{"formula": "tantalum aluminum boride (Ta2AlB6)", "sg": "R-3m, #166", "xc": "revPBE", "density of states within about 0.4 eV of the Fermi energy [states/eV per atom]": 0.262}
{"formula": "AlSb (aluminum antimonide)", "case": "+3% [001] uniaxial strain", "measured": "unstrained AlSb (F-43m): volume = 28.86 Å³/atom (diffraction)", "xc": "DFT (PBE)", "cell volume per atom [Å3/atom]": 30.8}
{"formula": "zinc-blende aluminium phosphide", "case": "biaxially strained by +1% in the (001) plane", "xc": "DFT (PBEsol)", "cell volume per atom [Å3/atom]": 20.7}
{"formula": "Ti2CGa MAX phase", "sg": "P63/mmc", "xc": "DFT-LDA", "cell volume per atom [Å3/atom]": 13.0}
{"formula": "CaF2", "sg": "Fm-3m", "measured": "volume = 13.58 Å³/atom (diffraction)", "xc": "r2SCAN meta-GGA", "cell volume per atom [Å3/atom]": 13.3}
{"formula": "perovskite KTO", "case": "under biaxial strain of -3.6% in the (001) plane, other dimensions fixed", "measured": "unstrained KTaO3 (perovskite, Pm-3m): electron mass = 0.8 m_e (density-of-states, Seebeck coefficient)", "xc": "SCAN", "electron effective mass m* [m₀]": 0.40}
{"formula": "TiTaCu2 intermetallic", "sg": "P-6m2, #187", "xc": "PET-OMAD-S (machine-learned potential)", "elastic stiffness coefficient c11 [GPa]": 150.1, "elastic stiffness coefficient c12 [GPa]": 175.5, "elastic stiffness coefficient c13 [GPa]": 109.8, "elastic stiffness coefficient c33 [GPa]": 236.8, "elastic stiffness coefficient c44 [GPa]": 35.82}
{"formula": "AuCu2In intermetallic", "sg": "P-3m1, #164", "xc": "DFT (PBEsol)", "wavenumber of the lowest-lying optical phonon at the Brillouin zone centre (negative if imaginary) [cm⁻¹]": 64.31}
{"formula": "Ti2CN", "sg": "P-6m2", "xc": "r2SCAN meta-GGA", "in-plane ρ0 × λ (⊥ c) [10⁻¹⁶ Ω m²]": 21.57, "c-axis resistivity–mean free path product [10⁻¹⁶ Ω m²]": 7.515}
{"formula": "MoRu2Al intermetallic", "sg": "Fm-3m, #225", "xc": "WC", "Fermi-surface average of vF [10⁵ m/s]": 2.312}
{"formula": "BN (boron nitride)", "sg": "P-6m2, #187", "case": "at 1.5 GPa", "measured": "BN (cubic, F-43m) at ambient pressure: Poisson's ratio = 0.12 (polycrystal, 298 K)", "xc": "rev-vdW-DF2", "elastic stiffness coefficient c33 [GPa]": 50.75, "elastic stiffness coefficient c44 [GPa]": 7.97, "νH": 0.227}
{"formula": "rock-salt ScS", "sg": "Fm-3m", "xc": "DFT-LDA", "K0 [GPa]": 120}
{"formula": "LiAuSn", "sg": "P63/mmc", "xc": "r2SCAN+rVV10", "density of states within about 0.2 eV of the Fermi energy [states/eV per atom]": 0.260}
{"formula": "AlB2-type ZrB2", "sg": "P6/mmm", "measured": "C33 = 436 GPa (hexagonal), C44 = 247.5 GPa (single crystal, 300 K), Poisson's ratio = 0.14 (298 K), Debye temperature = 585 K (calorimetric, low temperature, acoustic modes only convention, low-temperature heat capacity)", "xc": "DFT (PBE)", "elastic stiffness coefficient c33 [GPa]": 433.4, "elastic stiffness coefficient c44 [GPa]": 250.1, "νH": 0.133, "longitudinal wave velocity of the polycrystalline aggregate [km/s]": 9.509, "vt (polycrystal) [km/s]": 6.188, "elastic Debye temperature θD [K]": 928.7}
{"formula": "D019 ZrNi3", "measured": "volume = 13.13 Å³/atom (diffraction)", "xc": "PET-OMat-S (machine-learned potential)", "cell volume per atom [Å3/atom]": 13.1}
{"formula": "zinc-blende lithium iodide", "measured": "LiI (Fm-3m): highest zone-centre phonon = 144 cm⁻¹ (film, far-infrared transmission)", "xc": "DFT (PBEsol)", "remark": "without LO-TO splitting", "maximum zone-center phonon frequency (no LO-TO splitting) [cm⁻¹]": 270}
{"formula": "strontiofluorite (strontium fluoride)", "case": "biaxially strained by -1.5% in the (110) plane", "xc": "DFT (PBEsol)", "electron effective mass m* [m₀]": 0.51}
{"formula": "GaCu2 intermetallic", "sg": "I4/mmm, #139", "xc": "PET-MAD-S 1.6 (machine-learned potential)", "elastic stiffness coefficient c11 [GPa]": 120.5, "elastic stiffness coefficient c12 [GPa]": 123.0, "elastic stiffness coefficient c13 [GPa]": 108.3, "elastic stiffness coefficient c33 [GPa]": 164.1, "elastic stiffness coefficient c44 [GPa]": 84.08}
{"formula": "rock-salt potassium fluoride", "case": "under biaxial strain of +2% in the (001) plane, other dimensions fixed", "measured": "unstrained KF (rocksalt, Fm-3m): band gap = 10.7 eV", "xc": "GW (G0W0@LDA)", "calculated bandgap energy [eV]": 9.96}
{"formula": "PdS (palladium(II) sulfide)", "sg": "P63/mmc, #194", "measured": "PdS (P42/m): volume = 17.07 Å³/atom (diffraction)", "xc": "PET-OMat-S (machine-learned potential)", "cell volume per atom [Å3/atom]": 16.4}
{"formula": "rock-salt hafnium monocarbide", "sg": "Fm-3m, #225", "case": "at 8 GPa", "xc": "DFT (PBE)", "remark": "without LO-TO splitting", "maximum zone-center phonon frequency (no LO-TO splitting) [cm⁻¹]": 456}
{"formula": "BAl2P3", "sg": "P3m1, #156", "xc": "HSE06@PBE", "calculated minimum direct band gap [eV]": 2.109}
{"formula": "TiW3 intermetallic", "sg": "Cmmm, #65", "xc": "DFT (PBEsol)", "density ρ [g/cm3]": 15.88, "average nearest-neighbor distance ⟨dNN⟩ [Å]": 2.718, "lattice constant a [Å]": 3.152, "b-axis lattice constant [Å]": 4.477, "cell length c [Å]": 8.882, "avg. NN distance at the W site (8 neighbors) [Å]": 2.729}
{"formula": "Mg3In2 intermetallic", "sg": "R-3m, #166", "xc": "DFT (PBEsol)", "density ρ [g/cm3]": 4.355, "average nearest-neighbor distance ⟨dNN⟩ [Å]": 3.009, "lattice constant a [Å]": 5.108, "cell length c [Å]": 15.32, "mean radius of the first coordination shell around the magnesium site [Å]": 3.190}